Simulation summary

With DFT (r2SCAN), we obtain for Heusler InLaAg₂ a density of states N(E) averaged over approximately EF ± 0.2 eV of 0.372 states/eV per atom and a ⟨vF⟩ of 6.569 10⁵ m/s.
Calculations on ZrPSe (Immm) with optPBE-vdW yield a density of states N(E) averaged over approximately EF ± 0.2 eV of 0.184 states/eV per atom.
Calculations on HfScInAl (I4/mmm) with DFT (r2SCAN) yield a density of states N(E) averaged over approximately EF ± 0.2 eV of 0.873 states/eV per atom.
Calculations on HfRuIrGa (F-43m) (at the lattice parameters of TiRuIrGa) with DFT-PBEsol yield a density of states N(E) averaged over approximately EF ± 0.2 eV of 0.069 states/eV per atom.
Calculations on Zr₂AlC (P6₃/mmc) (at the lattice parameters of Ti₂AlC) with DFT (r2SCAN) yield a density of states N(E) averaged over approximately EF ± 0.2 eV of 0.605 states/eV per atom.
With r²SCAN+SOC, we obtain for InGa₂NAs₂ (Imm2) (+1.12% shear, axes [100] and [001]) a density of states N(E) averaged over approximately EF ± 0.2 eV of 0.043 states/eV per atom, an E_strain of 0.443 meV per atom and a shear stress τ of 0.635 GPa.
With rSCAN, we obtain for L21 NbCo₂Al a density of states N(E) averaged over approximately EF ± 0.2 eV of 0.212 states/eV per atom, a ⟨vF⟩ of 4.472 10⁵ m/s, a spin polarization near EF of 99.98 % and a maximum spin magnetic moment on a single atom of 1.168 μ_B. Experiment gives it an ordered moment of 0.67 μB (for Co).
With DFT (LDA), we obtain for AgGaAl5 (P4/mmm) (remark: doubtful) a density of states N(E) averaged over approximately EF ± 0.2 eV of 0.372 states/eV per atom.
Calculations on TaW₃Mo₄ (Pmmm) (+1.5% biaxial strain in (100), no Poisson relaxation) with HISS yield a density of states N(E) averaged over approximately EF ± 0.2 eV of 0.347 states/eV per atom, an E_strain of 16.01 meV per atom and a half-trace of the in-plane stress tensor (compression negative) of 10.49 GPa.
With r²SCAN-L, we obtain for Sr2N2Cl (C2/c) (-3% biaxial strain in the (001) plane, other dimensions held) a density of states N(E) averaged over approximately EF ± 0.2 eV of 0.437 states/eV per atom.
Calculations on Cr2Pd (P4/nmm) (at 2 GPa) with hybrid DFT (HSE06) yield a density of states N(E) averaged over approximately EF ± 0.2 eV of 0.518 states/eV per atom.
With DFT (r2SCAN), we obtain for AuSn₂ (Fm-3m) a density of states N(E) averaged over approximately EF ± 0.2 eV of 0.507 states/eV per atom.
With DFT-PBEsol, we obtain for Ti₂AlC (R-3m) a density of states N(E) averaged over approximately EF ± 0.2 eV of 0.362 states/eV per atom, a ⟨vF⟩ of 3.833 10⁵ m/s, a Drude plasma energy ħω_p averaged over directions of 3.565 eV, an unscreened plasma energy in the basal plane of 4.122 eV, a c-axis unscreened plasma energy of 2.038 eV and a directionally averaged resistivity–mean free path product of 17.49 10⁻¹⁶ Ω m².
With DFT-PBEsol, we obtain for MoRu₇ (Fmm2) a density of states N(E) averaged over approximately EF ± 0.2 eV of 0.761 states/eV per atom, an isotropic shear modulus μ (Hill approximation) of 207.1 GPa, an E_VRH of 516.0 GPa, a Poisson's ratio νH in the Hill approximation of 0.246, a vL (polycrystal) of 7.062 km s⁻¹ and a polycrystalline shear wave velocity of 4.101 km s⁻¹.
Calculations on Si₂Al (P4/mmm) with WC yield a density of states N(E) averaged over approximately EF ± 0.2 eV of 0.406 states/eV per atom and a ⟨vF⟩ of 10.07 10⁵ m/s.
With rVV10+SOC, we obtain for TiMoSe₂Te₂ (P-6m2) a density of states N(E) averaged over approximately EF ± 0.2 eV of 0.420 states/eV per atom.
With vdW-DF2, we obtain for La₂Ru₂GeSi (P4mm) a density of states N(E) averaged over approximately EF ± 0.2 eV of 0.740 states/eV per atom.
Calculations on Ti₃ReAu₂ (P4/mmm) with DFT (LDA) yield a density of states N(E) averaged over approximately EF ± 0.2 eV of 0.928 states/eV per atom and a maximum spin magnetic moment on a single atom of 0.000 μ_B.
Calculations on ZrNi₂Si₂ (I4/mmm) (-2.25% (110) biaxial strain) with HSE12s yield a density of states N(E) averaged over approximately EF ± 0.2 eV of 0.329 states/eV per atom, an E_strain of 14.29 meV per atom and a half-trace of the in-plane stress tensor (compression negative) of -7.770 GPa.
With hybrid DFT (HSE06), we obtain for Ag2Al (P-62m) (remark: doubtful: differences from other cells or methods may come from unequal k-meshes, smearings or other settings) a density of states N(E) averaged over approximately EF ± 0.2 eV of 0.240 states/eV per atom.
With hybrid DFT (HSE06), we obtain for SrRhNi (Imma) (at the lattice parameters of CaRhNi) a density of states N(E) averaged over approximately EF ± 0.2 eV of 0.447 states/eV per atom.
With DFT (LDA), we obtain for Ca₂Hg₂SiGe (P-6m2) a density of states N(E) averaged over approximately EF ± 0.2 eV of 0.195 states/eV per atom, an isotropic shear modulus μ (Hill approximation) of 34.37 GPa, an E_VRH of 85.95 GPa, a single-crystal elastic constant C11 of 142.9 GPa, a single-crystal elastic constant C12 of 58.80 GPa and a single-crystal elastic constant C13 of 31.77 GPa.
With DFT-PBEsol, we obtain for Ba2Sc2P2C (I4/mmm) a density of states N(E) averaged over approximately EF ± 0.2 eV of 0.086 states/eV per atom, an isotropic shear modulus μ (Hill approximation) of 34.88 GPa, an E_VRH of 84.52 GPa, a single-crystal elastic constant C11 of 159.8 GPa, a single-crystal elastic constant C12 of 37.69 GPa and a single-crystal elastic constant C13 of 12.23 GPa.
Calculations on MgPd₅Se (P4/mmm) (at the lattice parameters of MgPd₅Te) with vdW-DF-cx yield a density of states N(E) averaged over approximately EF ± 0.2 eV of 0.333 states/eV per atom.
With SCAN, we obtain for Zr₂VB₄ (Immm) a density of states N(E) averaged over approximately EF ± 0.2 eV of 0.417 states/eV per atom.
With DFT (r2SCAN), we obtain for IrRu₃ (Pm-3m) a density of states N(E) averaged over approximately EF ± 0.2 eV of 0.919 states/eV per atom, a ⟨vF⟩ of 6.450 10⁵ m/s, a Drude plasma energy ħω_p averaged over directions of 9.735 eV and a directionally averaged resistivity–mean free path product of 4.256 10⁻¹⁶ Ω m².
With hybrid DFT (HSE06), we obtain for HfV₃P₂ (I4mm) (-0.75% (110) biaxial strain) a density of states N(E) averaged over approximately EF ± 0.2 eV of 0.467 states/eV per atom, an E_strain of 2.443 meV per atom and a half-trace of the in-plane stress tensor (compression negative) of -3.887 GPa.
With DFT-PBEsol, we obtain for AgCuAl2 (Cm) a density of states N(E) averaged over approximately EF ± 0.2 eV of 0.328 states/eV per atom, a ⟨vF⟩ of 9.191 10⁵ m/s, an isotropic shear modulus μ (Hill approximation) of 27.37 GPa, an E_VRH of 75.89 GPa, a Drude plasma energy ħω_p averaged over directions of 7.831 eV and a directionally averaged resistivity–mean free path product of 8.761 10⁻¹⁶ Ω m².
Calculations on TiMoCu₂ (Imm2) (at the lattice parameters of TiMoAl₂) with hybrid DFT (HSE06) yield a density of states N(E) averaged over approximately EF ± 0.2 eV of 0.749 states/eV per atom and a ⟨vF⟩ of 2.722 10⁵ m/s.
Calculations on hcp Ir with hybrid DFT (HSE06) yield a density of states N(E) averaged over approximately EF ± 0.2 eV of 0.912 states/eV per atom.
With hybrid DFT (HSE06), we obtain for Au3CuAg2 (C2/m) a density of states N(E) averaged over approximately EF ± 0.2 eV of 0.210 states/eV per atom.
With r²SCAN+rVV10, we obtain for beta-Sn (+1.5% uniaxial strain parallel to [100]) a density of states N(E) averaged over approximately EF ± 0.2 eV of 0.439 states/eV per atom, a ⟨vF⟩ of 13.34 10⁵ m/s, an E_strain of 0.905 meV per atom and a tension-positive uniaxial stress of 0.856 GPa.